Calculated properties

Q: What does r2SCAN give for TaNb4N5 (R-3m) (remark: doubtful: it includes the strain energy of another functional's geometry)?
A: The ΔE_f is -1.08 eV/atom.

Q: What does PBE give for an atomically thin sheet of ZrSnS4?
A: The calculated band gap is 0.31 eV.

Task: estimate the LDA result for GaBAsP (R3m) (+1.5% uniaxial strain along [1-100], other dimensions held) (remark: without LO-TO splitting).
Answer: top zone-centre optical mode 721 cm-1

Task: estimate the PET-OMat-S+D3(BJ) (machine-learned potential) result for Al4AsSb3 (R3m) (+2% biaxial strain in the (0001) plane).
Answer: volume 28.3 Å^3/atom

Q: What does PBEsol give for L10 NiFe (P4/mmm)?
A: The cell length a is 2.467 angstrom, the c lattice constant is 3.534 angstrom, the D_calc is 8.844 g/cc, the mean nearest-neighbour (NN) spacing is 2.467 angstrom, the smallest first-neighbour distance of nickel is 2.467 angstrom and the maximum first-shell Ni–neighbour separation r_max is 2.483 angstrom.
When it is measured, a = 2.533, c = 3.582 Å (tetrataenite, X-ray diffraction). When NiFe (tetrataenite, P4/mmm) is measured, the density is 8.275 g/cm³ (calculated from cell).

Q: What does PBEsol give for α-TeO2 (P41212) (-3.6% uniaxial strain along [110], other dimensions held) (remark: without LO-TO splitting)?
A: The top zone-centre optical mode is 731 cm-1.
Experimentally, TeO2 (P41212) has a highest zone-centre phonon of 786 cm⁻¹ (at 85 K, by Raman scattering, on a single crystal).

Q: What does r2SCAN+D3(BJ) give for Ti2ZrS6 (P-3m1) (on the lattice of Hf2ZrS6)?
A: The mean nearest-neighbour (NN) spacing is 2.504 angstrom and the average of the 6 shortest interatomic distances from the Ti site is 2.477 angstrom.

Q: What does r2SCAN+rVV10 give for CoCl2 (P-3m1) (on the lattice of CoBr2)?
A: The largest local spin magnetic moment μ_spin is 2.633 μ_B.
Experimentally, unstrained CoCl2 (rhombohedral, R-3m) has an ordered moment of 3.1 μB (for Co, neutron diffraction).

Task: estimate the PET-OMat-S (machine-learned potential) result for SnP3 (R-3m) (+4.5% uniaxial strain along [0001]) (remark: without LO-TO splitting).
Answer: top zone-centre optical mode 403 cm-1

Q: What does HSE06@PBE give for GaAl2BN4 (Cm)?
A: The calculated band gap is 4.20 eV.

Q: What does PET-OMAD-S (machine-learned potential) give for CuAu-ordered GaAlAs2 (P-4m2) (-1.5% biaxial strain in the (001) plane, other dimensions held)?
A: The E_strained − E_unstrained is 4.858 meV per atom and the average in-plane stress (tensile positive) is -2.347 GPa.

Q: What does r2SCAN give for Mg8SnSiGe2 (I4/mmm)?
A: The ΔE_f is -0.28 eV/atom.

Q: What does PBEsol give for InAlN2 (Cm)?
A: The hole conductivity effective mass (directional harmonic mean) is 0.460 m_0.

Q: What does r2SCAN+D3(BJ) give for body-centered cubic Mg?
A: The volume is 22.0 Å^3/atom.
In the lab, Mg (P63/mmc) shows a volume of 23.79 Å³/atom (diffraction).

Q: What does r2SCAN give for K2In2Cr2O7 (P-3m1)?
A: The largest local spin magnetic moment μ_spin is 2.760 μ_B.

Q: What does PET-OMat-S (machine-learned potential) give for TaO2F (P42/mmc) (+1.5% biaxial strain in the (001) plane)?
A: The volume is 15.8 Å^3/atom.

Task: estimate the r2SCAN+D3(BJ) result for ZrSe2 (P42/nmc).
Answer: volume 23.7 Å^3/atom

Q: What does PBEsol give for WMoS3Se (P3m1)?
A: The calculated lowest direct bandgap is 1.522 eV.

Q: What does SevenNet-0 (machine-learned potential) give for Hf3Co4Ni2Si6 (F222)?
A: The bulk modulus K is 175 GPa.

Task: estimate the rigid-ion Morse (force field) result for SiGeO4 (F-43m).
Answer: lowest optical phonon frequency at Γ (imaginary shown as negative) 75.07 cm-1

Q: What does PBEsol give for Li5PO (F-43m)?
A: The volume is 14.3 Å^3/atom.

Q: What does PBEsol give for TaC (P63/mmc)?
A: The DOS within ~0.2 eV of E_F is 0.438 states/eV per atom.

Q: What does PBE give for InTaO4 (P2/c) (on the lattice of GdTaO4)?
A: The lowest optical phonon frequency at Γ (imaginary shown as negative) is 86.31 cm-1.

Task: estimate the r2SCAN result for CdZn2Se3 (P3m1).
Answer: Hill-averaged shear modulus G_H 23.49 GPa, aggregate Young's modulus Y (VRH) 62.29 GPa, c11 94.39 GPa, c12 41.44 GPa and c13 38.40 GPa

Q: What does PBE give for delta′-Ti2N (I41/amd) (+1.6% biaxial strain in the (001) plane)?
A: The DOS within ~0.2 eV of E_F is 0.485 states/eV per atom, the E_strained − E_unstrained is 8.484 meV per atom and the average in-plane stress (tensile positive) is 6.471 GPa.

Task: estimate the RPBE result for t-ZrO2 (-2.4% uniaxial strain along [001]).
Answer: calculated band gap 3.77 eV
As measured, unstrained ZrO2 (tetragonal, P42/nmc) has a band gap of 5.8 eV.

Q: What does PET-OMat-S (machine-learned potential) give for GdRu2Pb2 (I4/mmm) (remark: without LO-TO splitting)?
A: The top zone-centre optical mode is 211 cm-1.

Q: What does rigid-ion Morse (force field) give for MgZnO2 (P3m1) (P3m1 order with 33% unlike pairs)?
A: The volume is 11.8 Å^3/atom.

Task: estimate the PBEsol result for Zr2TiSnTe8 (P2/m) (remark: doubtful: it includes the strain energy of another functional's geometry).
Answer: ΔE_f -0.59 eV/atom

Q: What does PBEsol give for Hf2Nb3N5 (R-3m) (at 5 GPa)?
A: The DOS within ~0.2 eV of E_F is 0.383 states/eV per atom.

Task: estimate the LDA result for AlBNP (P3m1).
Answer: lowest optical phonon frequency at Γ (imaginary shown as negative) 184.8 cm-1

Task: estimate the MACE-MPA-0 (machine-learned potential) result for AgCuAl3 (R3m).
Answer: c44 32.32 GPa, VRH Poisson's ratio 0.351, polycrystalline longitudinal sound velocity 4.859 km s⁻¹, transverse sound velocity v_t of the polycrystalline aggregate 2.327 km s⁻¹ and Debye characteristic temperature from elastic data 310.9 K